Calculated properties

According to rigid-ion Morse (force field), SnGeO4 (Cmmm) (+1% biaxial strain in the (001) plane, other dimensions held) (remark: without LO-TO splitting) has a maximum zone-center phonon frequency (no LO-TO splitting) of 888 cm^-1. According to DFT-PBE, Sn2GeSi (Pm, monoclinic) has a formation energy from the elements of 0.09 eV atom⁻¹. According to PET-OMat-S (machine-learned potential), Pt2ThGe2 (P4/nmm, tetragonal) (remark: without LO-TO splitting) has a maximum zone-center phonon frequency (no LO-TO splitting) of 243 cm^-1. At the DFT-PBEsol level, Zn4S3Se (P3m1) (remark: without LO-TO splitting) shows a maximum zone-center phonon frequency (no LO-TO splitting) of 336 cm^-1. At the DFT-r2SCAN level, silica (P6222, hexagonal) (uniaxially strained by +2% along [0001]) shows a strain-induced change in total energy of 1.787 meV per atom and a uniaxial tensile stress (negative in compression) of 2.213 GPa. According to PET-OMat-S (machine-learned potential), KBeSb (P63mc) has a formation energy from the elements of -0.13 eV atom⁻¹. According to DFT-r2SCAN, Al2AsSb (P-4m2, tetragonal) has an elastic Debye temperature θD of 343.5 K. At the HSE06@PBE level, ZnCd2MgTe4 (I-4, tetragonal) (biaxial ε∥ = +1%, (001) plane) shows a theoretical lowest direct band-gap energy E_dir of 1.733 eV. Measurements on unstrained HfO2 (P21/c) find a highest zone-centre phonon of 773 cm⁻¹ (Raman scattering). According to DFT-PBE, anatase hafnia (biaxial ε∥ = -3%, (001) plane) (remark: without LO-TO splitting) has a maximum zone-center phonon frequency (no LO-TO splitting) of 707 cm^-1. According to r2SCAN+rVV10, PtWSe4 (P2/m, monoclinic) has an electronic density of states near the Fermi level (within about 0.2 eV) of 0.515 states/eV per atom. According to GFN1-xTB (tight binding), CSi2 (P-3m1, trigonal) (uniaxially strained by +1.5% along [11-20]) has an atomic volume of 14.6 Å3/atom. At the mBJ level, NbLi2SbO6 (R3, rhombohedral) (same cell size and shape as Li2NbBiO6) shows a theoretical lowest direct band-gap energy E_dir of 4.084 eV. According to DFT-PBEsol, Zn4Ca3As4 (Immm, orthorhombic) (external pressure of 5 GPa) has an electronic density of states near the Fermi level (within about 0.4 eV) of 0.179 states/eV per atom. At the DFT-PBE level, Zr2LaNaO6 (P4/mmm, tetragonal) (external pressure of 12 GPa) (remark: doubtful) shows a mh* (harmonic average over directions) of 1.426 m_0. According to GFN1-xTB (tight binding), SnGe9 (Imm2, orthorhombic) (external pressure of 4 GPa) has an electronic density of states near the Fermi level (within about 0.2 eV) of 0.038 states/eV per atom. According to PET-OMAD-S (machine-learned potential), Zn2Hg2Sb2BrCl (P3m1, trigonal) has an atomic volume of 30.0 Å3/atom. At the MACE-MPA-0 (machine-learned potential) level, Ga10Fe2HfSr (Pmmm, orthorhombic) shows an atomic volume of 17.5 Å3/atom. At the vdW-DF-C09 level, CsKMgSe2 (P-4m2) shows an atomic volume of 33.7 Å3/atom. According to DFT-PBEsol, ReWS4 (P-6m2, hexagonal) (external pressure of 6 GPa) has an electronic density of states near the Fermi level (within about 0.2 eV) of 0.550 states/eV per atom. According to PET-OMAD-S (machine-learned potential), HfSi3O8 (C2, monoclinic) (uniaxially strained by -1.6% along [001]) has an atomic volume of 17.7 Å3/atom. As measured, ScN (Fm-3m) has a = 4.498 Å (powder X-ray diffraction) and a density of 4.21 g/cm³ (cubic, theoretical (fully dense) density). According to DFT-PBEsol, B1 scandium nitride has a cell parameter a of 4.465 angstrom, a D_calc of 4.400 g/cm^3, an average nearest-neighbor distance ⟨dNN⟩ of 2.233 angstrom, a smallest first-neighbour distance of nitrogen of 2.233 angstrom and a longest N bond length in the first coordination shell of 2.233 angstrom. According to r2SCAN+SOC, ZrTi3Si4 (Pm) (remark: doubtful: it includes the strain energy of another functional's geometry) has a formation energy from the elements of -0.82 eV atom⁻¹. Measurements on LaGaO3 (Pnma) find a volume of 11.78 Å³/atom (diffraction). According to DFT-PBE, lanthanum gallate (P63/mmc, hexagonal) has an atomic volume of 14.5 Å3/atom. According to DFT-PBEsol, a 2D form of PtSnS2Se2 (εyy = +2%, other strain components zero, y in-plane and ⊥ shortest lattice vector) has a me* of 0.46 m_0.